First-principles data

Formula; Space group; Case; observed; Functional; Volume per atom [A^3/atom]
BaSrPd2Ga2; P-3m1; -; -; DFT-r2SCAN; 25.9
gallium monoiodide; C2/m; -; -; HSE06+D3(BJ); 35.8
Al2NiSi; P6_3/mmc; -; -; DFT (LDA); 13.6
CdMgSSe; P3m1; -; -; PET-OMat-S (machine-learned potential); 26.5
YCu2Si2; I4/mmm; -; -; DFT (LDA); 14.8
rock-salt strontium oxide; Fm-3m; -; volume 17.01 Å³/atom (diffraction); DFT (LDA); 16.2
rubidium aluminum molybdate; P-3m1; -; -; DFT-PBEsol; 16.7
Au3ZnAl2; P4/mmm; -; -; MACE-MPA-0 (machine-learned potential); 16.4
TlCu2InCl6; R-3; under 4 GPa pressure; -; PET-OMat-S (machine-learned potential); 24.3
TiMo2CN2; P3m1; -; -; r2SCAN+rVV10; 10.0
GeTaSi2C3Sn; Cm; -; -; DFT-HSE06; 15.2
Mn2RhGe; P4/mmm; -; -; DFT-HSE06; 14.8
Fe4PdPt3; C222; -; -; DFT-PBEsol; 13.4
NbRhCu4; F-43m; under 3 GPa pressure; -; PET-MAD-S 1.6 (machine-learned potential); 12.4
Ge2S3; C2/m; -; -; r2SCAN+rVV10; 19.2
15R-zinc sulfide; R3m; ε_biax = +1.5% in the (0001) plane; unstrained ZnS (15-layer polytype, R3m): volume 19.85 Å³/atom (diffraction); DFT-r2SCAN; 20.0
La4SnGe3; Cm; -; -; DFT-r2SCAN; 28.4
cadmium telluride; P6_3/mmc; -; CdTe (F-43m): volume 34.01 Å³/atom (diffraction); PET-MAD-S 1.6 (machine-learned potential); 28.6
Mg2BC2; I4/mmm; -; -; optB86b-vdW; 11.5
zinc metatitanate; Cmc2_1; -; -; DFT-PBEsol; 10.5
Hg4SSeTe2; P3m1; -; -; Stillinger-Weber (force field); 29.9
hafnium monoxide; P-62m; -; -; DFT-PBEsol; 12.3
Ca3IrAl3Si2; P-62m; -; -; SCAN; 19.6
SrCuGe3; I4mm; -; -; MACE-MPA-0 (machine-learned potential); 20.8
WCo2Al3; P4/mmm; -; -; DFT-r2SCAN; 12.5
beryllium peroxide; Pa-3; ε_biax = +2% in the (001) plane; -; r2SCAN+D3(BJ)-ATM; 6.6
AlIn3Sb4; P-43m; -; -; PET-MAD-S 1.6+D3(BJ) (machine-learned potential); 33.0
Si2GeSn; P3m1; -; -; DFT-r2SCAN; 24.1
magnesium telluride; R3m; ε_biax = +1% in the (0001) plane; unstrained MgTe (P63mc): volume 32.42 Å³/atom (diffraction); DFT-PBEsol; 33.7
Na2HgSiS4; I-42m; [110] axis strained uniaxially by -1.5%; -; PET-OMAD-S (machine-learned potential); 23.9
TlInCd2F4Cl2; I4mm; under 4 GPa pressure; -; DFT (LDA); 18.2
Pt4Al3GaGe4; P-43m; -; -; DFT-HSE06; 17.4